DFT results

A (010) film of Sc2In3AlN6 (approximately 10 Å thick, indexed in the unit cell of the ordered structure) was studied in HSE03, where its calculated band gap equals 1.06 eV.
CuNiZn2Al8 (P422) was studied in DFT-PBEsol, where its calculated band gap equals 0.00 eV.
Nb2V2CN3 (Cm) was studied in DFT-r2SCAN, where its calculated band gap equals 0.00 eV.
Within MS2, AlBNP (P3m1) is found to have a calculated band gap of 1.70 eV.
Within optB88-vdW, a Ga5PAs4(11-20) slab (R3m) (7.9 Å thick film) is found to have a calculated band gap of 1.02 eV. Experiment gives GaP0.2As0.8 (alloy, F-43m) a band gap of 1.67 eV (polycrystal, 1e+17 carriers per cm³, 300 K, direct, electroreflectance).
Within DFT-PBEsol, a (001) film of TeO2 (about 9 Å thick, with Si for the outermost Te) is found to have a calculated band gap of 3.30 eV.
Cd3Hg2S2Te3 (Cm) was studied in DFT-r2SCAN, where its calculated band gap equals 0.28 eV.
Within DFT (LDA), a CoNiB2(010) slab (Pmc2_1) (7.8 Å thick film) is found to have a calculated band gap of 0.00 eV.
Within HSE06@PBE, a t-hafnium oxide(100) slab (14.4 Å thick film) is found to have a calculated band gap of 5.52 eV. In the lab, bulk HfO2 (phase not stated) shows a band gap of 5.8 eV (approximate value).
CdMg2ZnSe4 (P-42m) was studied in DFT-HSE06, where its calculated band gap equals 2.55 eV.
Within vdW-DF2, the (010) surface of NaLiY2Se4 (C2/m) (10.1 Å film) is found to have a calculated band gap of 1.41 eV.
a zinc blende boron phosphide(110) slab (6.4 Å thick film) was studied in revPBE, where its calculated band gap equals 0.77 eV. When bulk BP (F-43m) is measured, the band gap is 2.0 eV (300 K).
Within DFT-r2SCAN, ScGaBiAlO6 (R3) is found to have a calculated band gap of 3.48 eV.
Within DFT-PBE, tin antimonide (I-4m2) is found to have a calculated band gap of 0.00 eV. In the lab, SnSb (alloy, R-3m) shows a band gap of 0 eV (metallic, no gap).
The (001) facet of low cristobalite (silica) (8.8 Å thick film) was studied in HSE06@PBE, where its calculated band gap equals 5.54 eV. In experiments on bulk SiO2 (phase not stated), the band gap is 9.0 eV (300 K).
Within HSEsol, an YScN2(010) slab (C2/m) (5.0 Å thick film) (remark: doubtful: the step to a band edge, which was taken from another method's bands, may not hold here) is found to have a calculated band gap of 0.93 eV.
Within DFT-PBEsol, a (001) film of zirconium carbide (with a thickness of about 12 Å) is found to have a calculated band gap of 0.00 eV.
The (11-20) surface of ZnGePAs (R3m) (6.0 Å film) was studied in DFT-PBE, where its calculated band gap equals 0.00 eV.
In2GaN2As (Imm2) was studied in PBE+D3, where its calculated band gap equals 0.00 eV.
an InAlN2(010) slab (Pna2_1) (16.6 Å thick film) was studied in DFT-PBEsol, where its calculated band gap equals 1.34 eV. Measurements on Al0.5In0.5N (alloy, wurtzite, P63mc) find an optical gap of 2.56 eV (film, sputtered on sapphire, degenerate n-type 10^20-10^21 cm-3, Burstein-Moss shifted).
Within HSE06@PBE, the (110) surface of zinc-blende AlP (F-43m) (13.6 Å film) is found to have a calculated band gap of 1.80 eV. In experiments on bulk AlP (F-43m), the band gap is 2.45 eV (300 K, indirect).
a rhombohedral aluminum carbide(11-20) slab (R-3m) (5.0 Å thick film) was studied in B3LYP, where its calculated band gap equals 1.36 eV. Experimentally, bulk Al4C3 (R-3m) has a band gap of 3.0 eV (approximate value).
Within DFT-PBEsol, YAlO3 (R-3c) is found to have a calculated band gap of 4.98 eV.
a ZrBeSi(11-20) slab (P6_3/mmc) (9.3 Å thick film) was studied in DFT-HSE06, where its calculated band gap equals 0.00 eV.
Within DFT (LDA), a sheet of As4SO2Se3 is found to have a calculated band gap of 0.68 eV.
Within DFT-HSE06, Hf4TiSnS12 (P-1) is found to have a calculated band gap of 1.15 eV.
Within HSEsol, a SrCdF4(11-20) slab (R-3m) (7.9 Å thick film) is found to have a calculated band gap of 6.04 eV.
Within DFT (LDA), a MgCdZn3S5(11-20) slab (R3m) (7.7 Å thick film) is found to have a calculated band gap of 2.41 eV.
Within DFT-PBEsol, an anatase titanium dioxide(110) slab (4.0 Å thick film) is found to have a calculated band gap of 1.89 eV. Experimentally, bulk TiO2 (anatase, I41/amd) has a band gap of 3.2 eV.
Within HSE06@PBE, the (010) surface of TaNbO5 (P21/m) (9.6 Å film) is found to have a calculated band gap of 4.08 eV.
Within DFT-PBEsol, a Li2F(11-20) slab (P-3m1) (7.2 Å thick film) is found to have a calculated band gap of 0.00 eV.
A sheet of Cr2IBr5 was studied in DFT-r2SCAN, where its calculated band gap equals 2.06 eV.